DFT results

Within ωB97X, the lead vanadium oxide PbVO3 (P2_1/m) (FM) is found to have a calculated bandgap energy of 7.99 eV.

SnCl3Br (Pmn2_1) (at a pressure of 0.5 GPa) was studied in r²SCAN, where its calculated bandgap energy equals 3.47 eV.

Within r²SCAN, the Sc-Rh-Co-Mg compound Sc4RhCo2Mg (R-3m) (cell parameters taken from Sc4RhCo2Zn) is found to have a calculated bandgap energy of 0.00 eV.

the cadmium strontium iridium oxide CdSr2IrO5 (Immm) was studied in vdW-DF2, where its calculated bandgap energy equals 0.00 eV.

Within HSE, VZr4S6Se4 (P3m1) is found to have a calculated bandgap energy of 0.00 eV.

Within HSE, the magnesium titanium fluoride MgTiF6 (R-3) is found to have a calculated bandgap energy of 6.94 eV.

NaCu2VS4 (P-42m) (-1.2% uniaxial strain along [110]) was studied in r2SCANh, where its calculated bandgap energy equals 1.80 eV.

the molybdenum gallium carbide Mo2GaC (R3m) was studied in r²SCAN, where its calculated bandgap energy equals 0.00 eV. Experiment gives Mo2GaC (MAX phase, P63/mmc) a band gap of 0 eV (a metal, no gap).

NaBaHgBi (F-43m) was studied in HSE, where its calculated bandgap energy equals 1.08 eV.

the hafnium titanium oxide HfTi7O16 (P1) (ε_[001] = -2%, uniaxial) was studied in HSEsol, where its calculated bandgap energy equals 3.82 eV.

the silver titanium chloride Ag2TiCl6 (R-3) (cell parameters taken from Ag2ZrCl6) was studied in RS-DDH, where its calculated bandgap energy equals 2.99 eV.

Within HSE, the rubidium potassium scandium sulfide RbKSc2S4 (P-6m2) is found to have a calculated bandgap energy of 2.86 eV.

Within LDA, chalcopyrite AgInTe2 is found to have a calculated bandgap energy of 0.00 eV. Measurements on AgInTe2 (I-42d) find a band gap of 1.04 eV.

Rb2SrCaAsP (Pm) was studied in GGA-PBEsol, where its calculated bandgap energy equals 1.16 eV.

the sodium silver thallium fluoride Na2AgTlF6 (R3) (-3% (11-20) biaxial strain, out-of-plane dimension fixed) was studied in B3LYP, where its calculated bandgap energy equals 3.03 eV.

C4H2N4S4 (C2/c) (at 1.5 GPa) was studied in r2SCAN+D3(BJ)-ATM, where its calculated bandgap energy equals 3.35 eV.

PbB2F8 (P-3m1) was studied in HSE, where its calculated bandgap energy equals 7.46 eV.

Within DD-RSH-CAM, ZnTlN3O6 (R3) is found to have a calculated bandgap energy of 5.90 eV.

the Mn-Pt compound Mn3Pt5 (P4/mmm) was studied in GGA-PBEsol (remark: not the ground state), where its calculated bandgap energy equals 0.00 eV.

the tantalum niobium molybdenum carbide TaNb2MoC4 (P-1) (C2/m atomic arrangement) was studied in v2-sregTM, where its calculated bandgap energy equals 0.00 eV.

Within PBEsol+SOC, the Co-Pd-Al compound CoPd4Al5 (P4/mmm) is found to have a calculated bandgap energy of 0.00 eV.

Within HSE, In4Al2P3As3 (P3m1) (cell parameters taken from In4Ga2P3As3) is found to have a calculated bandgap energy of 1.33 eV.

Ga8TeSe4S3 (P3m1) ((0001)-plane biaxial strain: -0.8%) was studied in GW (G₀W₀@r2SCAN), where its calculated bandgap energy equals 1.36 eV.

Within SCAN0, BeCd2Se2Te (P3m1) is found to have a calculated bandgap energy of 2.79 eV.

Cu2MgGeS2Se2 (C2) was studied in HSE12, where its calculated bandgap energy equals 2.08 eV.

Within r2SCAN+rVV10, LaTa2Si2C (P4/mmm) is found to have a calculated bandgap energy of 0.00 eV.

Within HSE, Pb3STe2 (Immm) (+3% (010) biaxial strain, out-of-plane dimension fixed) is found to have a calculated bandgap energy of 0.99 eV.

Ba2Ag2Bi2Se3S3 (Pm) was studied in optB88-vdW, where its calculated bandgap energy equals 0.94 eV.

Within TPSSh, Ne (Im-3m) (at a pressure of 1.5 GPa) is found to have a calculated bandgap energy of 14.28 eV. As measured, Ne (solid, Fm-3m) at ambient pressure has a band gap of 21.4 eV (between occupied and unoccupied single-particle bands).

Sc2Pd2Ge3 (Cmcm) (on the lattice of Sc2Ni2Ge3) was studied in HSE, where its calculated bandgap energy equals 0.00 eV.

Within HSE, Fe4IrNiGe2 (P-4m2) is found to have a calculated bandgap energy of 0.00 eV.

Within PBEsol+DMFT, Fe4CoIn2 (R-3m) (-1.5% uniaxial strain along [0001]) is found to have a calculated bandgap energy of 0.00 eV.